Within DFT (PBEsol), RhIrAl₂ (Fm-3m) is found to have a calculated VBM–CBM gap of 0.0 eV. MnFePt₃Ni₃ (P-4m2) (+1.5% isotropic strain within the (001) plane) was studied in DFT (r2SCAN), where its magnetization M equals 1.3 μB/atom. NaLiSn4As4 (P2/m) (+0.8% biaxial strain in the (001) plane) was studied in PET-OMAD-S (machine-learned potential), where its V/N equals 24 Å3/atom. CdBe₃SSe₃ (R3m) was studied in DFT-LDA, where its calculated VBM–CBM gap equals 2.5 eV. MnPt₄ (I4/mmm) was studied in DFT (PBEsol), where its magnetization M equals 0.8 μB/atom. BaSrTi₂O₆ (Pmm2) (under uniaxial strain of +2.4% in the [001] direction, other dimensions fixed) was studied in hybrid DFT (HSE06), where its calculated direct gap E_g,dir equals 3.791 eV. Experimentally, BaSrTi2O6 (alloy, Pm-3m) has a smallest direct gap of 3.96 eV (film, optical transmittance). Within DFT (r2SCAN), Ta₃As₅ (Pmmm) is found to have a V/N of 17 Å3/atom. niccolite (NiAs) was studied in DFT (PBE), where its density of states N(E) averaged over approximately E_F ± 0.2 eV equals 0.594 states/eV per atom and its avg. Fermi velocity v_F equals 5.317 10⁵ m/s. RuCo₃Si₄ (R3) (+4.5% isotropic strain within the (10-10) plane) was studied in MACE-MPA-0 (machine-learned potential), where its V/N equals 12 Å3/atom. Mn₃TeO₆ (R-3) (-2% isotropic strain within the (0001) plane) was studied in MACE-MPA-0 (machine-learned potential) (remark: not the ground state), where its V/N equals 13 Å3/atom. Measurements on unstrained Mn3TeO6 (R-3) find a volume of 12.11 Å³/atom (293 K, diffraction). B2 CoFe (at 10 GPa) was studied in DFT (PBE), where its a-axis lattice constant equals 2.799 Å, its ρ_calc equals 8.696 g/cm^3, its average nearest-neighbor distance equals 2.424 Å, its minimum first-shell coordination distance d_min of Co equals 2.424 Å, its longest center-to-vertex distance in the Co coordination polyhedron equals 2.424 Å and its ΔV/V_0 equals -4.456 %. When CoFe (wairauite, Pm-3m) at ambient pressure is measured, the density is 8.2 g/cm³. When CoFe (CsCl type (B2), Pm-3m) at ambient pressure is measured, a = 2.855 Å. MgZnSiGeO₆ (R3) (+3% equibiaxial strain in (0001), other strain components zero) was studied in rigid-ion Morse (force field), where its E(ε) − E(0) equals 26.90 meV/atom and its half-trace of the in-plane stress tensor (compression negative) equals 14.09 GPa.